CaZnGe (space group P4/nmm) / HSE06 (remark: without LO-TO splitting) / top zone-centre optical mode 206 cm⁻¹
YWN3 (space group No. 11) / PBEsol / static dielectric constant ε0 20
RbMgScCl6 (space group P312) / DD-PBE0 / calculated direct gap Eg,dir 7.945 eV
3R-MoTe2 / rev-vdW-DF2 / calculated direct gap Eg,dir 1.068 eV; vs experiment: MoTe2 (P63/mmc): smallest direct gap = 1.06 eV (roughly, as the A exciton's energy, at an unstated temperature, by spectroscopic ellipsometry, on exfoliated multilayer flakes)
InAl2P3 (space group No. 44) / PBE0 / calculated direct gap Eg,dir 3.086 eV
LiZn2GaS4 (space group I-42m), at 15 GPa / PBEsol / static dielectric constant ε0 8
NbRuN2 (space group No. 26) / r2SCAN+D3(BJ)+SOC / formation enthalpy -0.4 eV/atom
Pd2AgZn (space group No. 123) / MACE-MPA-0 (machine-learned potential) / single-crystal elastic constant C44 68.48 GPa / ν (Hill average) 0.338 / speed of sound (longitudinal, polycrystalline) 4.162 km/s / vt (polycrystal) 2.059 km/s / Debye temperature from elastic wave velocities 275.5 K
Ge2Te3Se (space group No. 8) / r2SCAN+D3(BJ) / formation enthalpy 0.0 eV/atom
Mo2GaC MAX phase (space group P63/mmc) / PBEsol / cell volume per atom 13 Å³ per atom
BSiAsN4 (space group R3) / TM / effective mass of electrons 0.65 m0
Mg2AgAlSe4 (space group No. 121) / HISS / calculated direct gap Eg,dir 3.423 eV / harmonic average of the effective mass of holes over crystal directions 1.454 m0 / arithmetic mean of the Voigt and Reuss shear moduli 18.98 GPa / isotropic Young's modulus in the Voigt–Reuss–Hill (VRH) scheme 51.02 GPa / single-crystal elastic constant C11 71.65 GPa / single-crystal elastic constant C12 46.73 GPa
Rb2NaLiBr4 (space group No. 99) / PBEsol (remark: doubtful: the cell and its end members may not have kept one structure) / ΔH_mix relative to RbLiBr2 (P4/nmm) and RbNaBr2 (P4/nmm) 3.385 meV/atom
CsSiTe3 (space group No. 2) / HSE06 / formation enthalpy -0.5 eV/atom
Ti4RuCu (space group No. 123) / HSE06 / formation enthalpy -0.4 eV/atom
Mn2VAl3 (space group No. 123) / LDA / net magnetic moment μ 0.8 μ_B/atom
KSrRhF6 (space group No. 149), (11-20) biaxial strain, ε = +1% / PBEsol (remark: without LO-TO splitting) / top zone-centre optical mode 520 cm⁻¹
ZrW2S5Se (space group No. 8), under 4.5 GPa / r2SCAN+rVV10 / cell volume per atom 19 Å³ per atom
NiCoSi2 (space group No. 4) / MACE-MPA-0 (machine-learned potential) / formation enthalpy -0.5 eV/atom
RbCN (space group No. 59) / r2SCAN / calculated bandgap energy 5.7 eV
Lu2Se3 (space group No. 167) / PBEsol (remark: without LO-TO splitting) / top zone-centre optical mode 200 cm⁻¹
Hf6NiGe2 (space group No. 189), +0.5% uniaxial strain parallel to [0001] / r2SCAN (remark: without LO-TO splitting) / top zone-centre optical mode 224 cm⁻¹
Rb2InBiCl6 (space group No. 146) / GW (G₀W₀@PBE) / calculated bandgap energy 3.8 eV
In2Ga3P3As2 (space group No. 160) / r2SCAN+D3(BJ)-ATM+SOC / calculated direct gap Eg,dir 0.540 eV